C38-type MnAlGe, -2.25% biaxial strain in the (001) plane by DFT-PBEsol => lattice parameter along the a axis 3.761 Å, unit-cell parameter c 5.912 Å, calculated density 6.136 g/cm3, mean distance to the closest neighbouring atom 2.500 Å, minimum first-shell distance around Al 2.518 Å, longest Al–X distance (X = first-shell neighbor) 2.663 Å [experiment: unstrained MnAlGe (P4/nmm): a = 3.914 Å; unstrained MnAlGe (tetragonal, P4/nmm): density 5.65 g/cm³]
AuAg<sub>4</sub>CuSn<sub>4</sub> intermetallic (Pm, monoclinic), +2% biaxial strain in the (001) plane by DFT-PBEsol => lattice parameter along the a axis 6.040 Å, length of lattice vector b 4.715 Å, unit-cell parameter c 7.404 Å, calculated density 9.255 g/cm3, mean distance to the closest neighbouring atom 2.769 Å, minimum first-shell distance around Au 2.738 Å
SrCd<sub>2</sub>As<sub>2</sub> (strontium cadmium arsenide) (P-3m1, trigonal), -0.8% uniaxial strain along [0001] by DFT-r2SCAN => lattice parameter along the a axis 4.488 Å, unit-cell parameter c 7.391 Å, calculated density 5.955 g/cm3, mean distance to the closest neighbouring atom 2.822 Å, minimum first-shell distance around Sr 3.183 Å, longest Sr–X distance (X = first-shell neighbor) 3.183 Å [experiment: unstrained SrCd2As2 (P-3m1): a = 4.46, c = 7.42 Å]
ordered Ga<sub>0.75</sub>Al<sub>0.25</sub>N (P3m1, trigonal) by DFT-r2SCAN => lattice parameter along the a axis 3.167 Å, unit-cell parameter c 20.58 Å, calculated density 5.428 g/cm3, mean distance to the closest neighbouring atom 1.925 Å, minimum first-shell distance around Al 1.890 Å, longest Al–X distance (X = first-shell neighbor) 1.915 Å
Mn<sub>4</sub>Ni<sub>5</sub> intermetallic (I4/mmm, tetragonal), +1.5% biaxial strain in the (001) plane by DFT-PBEsol (remark: not the ground state) => lattice parameter along the a axis 7.586 Å, unit-cell parameter c 3.536 Å, calculated density 8.377 g/cm3, mean distance to the closest neighbouring atom 2.459 Å, minimum first-shell distance around Ni 2.448 Å, longest Ni–X distance (X = first-shell neighbor) 2.542 Å
WMo<sub>4</sub>Si<sub>3</sub> (tungsten molybdenum silicide) (I4/mcm, tetragonal) by DFT-r2SCAN => lattice parameter along the a axis 9.630 Å, unit-cell parameter c 4.937 Å, calculated density 9.458 g/cm3, mean distance to the closest neighbouring atom 2.510 Å
YPd<sub>2</sub>Al intermetallic (P6<sub>3</sub>/mmc, hexagonal) by DFT-r2SCAN => lattice parameter along the a axis 4.348 Å, unit-cell parameter c 9.142 Å, calculated density 7.293 g/cm3, mean distance to the closest neighbouring atom 2.698 Å, minimum first-shell distance around Pd 2.609 Å, longest Pd–X distance (X = first-shell neighbor) 3.154 Å [experiment: a = 4.339, c = 9.105 Å (single crystal, single-crystal X-ray diffraction)]
CO2 (P42/mnm), at 2 GPa by HSE06+D3 => lattice parameter along the a axis 4.089 Å, calculated density 1.894 g/cm3, mean distance to the closest neighbouring atom 1.161 Å, minimum first-shell distance around O 1.161 Å, longest O–X distance (X = first-shell neighbor) 1.161 Å, relative volume change -14.88 % [experiment: CO2 (cubic, Pa-3) at ambient pressure: density 1.56 g/cm³ (194 K)]
Pt5Ni3 (P4/mmm), spins ferromagnetic by DFT-PBEsol => lattice parameter along the a axis 2.709 Å, unit-cell parameter c 14.59 Å, calculated density 17.86 g/cm3, mean distance to the closest neighbouring atom 2.591 Å
C<sub>6</sub>H<sub>4</sub>BClF<sub>3</sub>NO<sub>2</sub> (C2/c, monoclinic) by r²SCAN+D3(BJ) => lattice parameter along the a axis 23.35 Å, length of lattice vector b 7.736 Å, unit-cell parameter c 9.311 Å, calculated density 1.786 g/cm3, mean distance to the closest neighbouring atom 1.232 Å, angle between the a and c axes of the conventional cell 94.63 degrees
In7AlN4P4 (P3m1) by DFT-r2SCAN => lattice parameter along the a axis 3.811 Å, unit-cell parameter c 25.06 Å, calculated density 5.324 g/cm3, mean distance to the closest neighbouring atom 2.269 Å
SrMg<sub>2</sub>V<sub>2</sub>O<sub>8</sub> (strontium magnesium vanadium oxide) (R3m, rhombohedral) by DFT-HSE06 => lattice parameter along the a axis 5.637 Å, unit-cell parameter c 17.64 Å, calculated density 3.756 g/cm3, mean distance to the closest neighbouring atom 1.798 Å